DFT results

hcp rhodium in P6$_{3}$/mmc, No. 194, (10$\bar{1}$1) surface plane, t$_{film}$ = 12.3 Å
functional: SCAN
theoretical VBM–CBM gap: 0.00 eV
expt.: bulk Rh (Fm-3m): band gap 0 eV (a metal, no gap)

Ti$_{2}$NbN$_{3}$ in C2/m, No. 12, (100) surface plane, t$_{film}$ = 12.9 Å
functional: PBEsol
theoretical VBM–CBM gap: 0.00 eV

CuAl2-type chromium diantimonide, (101) surface plane, t$_{film}$ = 10.6 Å
functional: PBEsol
theoretical VBM–CBM gap: 0.00 eV
expt.: bulk CrSb2 (Pnnm): band gap 0.1 eV (single crystal, activated resistivity)

ZrSnS$_{4}$ in P2/m, No. 10, sheet, 2 ML
functional: HSE06
theoretical VBM–CBM gap: 1.10 eV

B1 yttrium nitride
functional: HSE06
theoretical VBM–CBM gap: 1.08 eV
expt.: band gap 1.5 eV

YGa$_{2}$AlN$_{4}$ in P2/m, No. 10
functional: GW (G₀W₀@PBEsol)
theoretical VBM–CBM gap: 1.69 eV

Zn$_{3}$SSe$_{2}$ in P3m1, No. 156
functional: LDA
theoretical VBM–CBM gap: 1.23 eV

scandium diboride in Cmmm, No. 65
functional: revPBE
theoretical VBM–CBM gap: 0.00 eV
expt.: ScB2 (P6/mmm): band gap 0 eV (a metal, no gap)

MgZn3O4 in Amm2
functional: HSE06@PBE
theoretical VBM–CBM gap: 3.11 eV
expt.: Mg0.25Zn0.75O (alloy, wurtzite, P63mc): band gap 3.8 eV (film, 300 K, optical absorption)

pyrite-type platinum dibismuthide in Pa$\bar{3}$, No. 205
functional: optB86b-vdW
theoretical VBM–CBM gap: 0.00 eV
expt.: band gap 0 eV (a metal, no gap)

PtNiGeSi in P2$_{1}$, No. 4
functional: PBEsol
theoretical VBM–CBM gap: 0.00 eV

Pb2TiSnO6 in I4mm
functional: PBE
theoretical VBM–CBM gap: 2.17 eV

Bi$_{2}$In$_{2}$As$_{3}$Br$_{3}$ in Cm, No. 8, sheet, 3 ML
functional: PBE+D3
theoretical VBM–CBM gap: 0.00 eV

bismuth telluride in R$\bar{3}$m, No. 166, sheet, 2 ML
functional: HSE06
theoretical VBM–CBM gap: 0.88 eV
expt.: Bi2Te3 (rhombohedral tetradymite, R-3m): band gap 0.14 eV (film, 10 layers, 300 K, ARPES)

beta-antimony tetroxide
functional: r2SCAN
theoretical VBM–CBM gap: 2.74 eV
expt.: SbO2 (Pna21): band gap 3.26 eV (powder, UV-vis absorption at room temperature)

NaLiCl$_{2}$ in P4/mmm, No. 123
functional: rev-vdW-DF2
theoretical VBM–CBM gap: 5.37 eV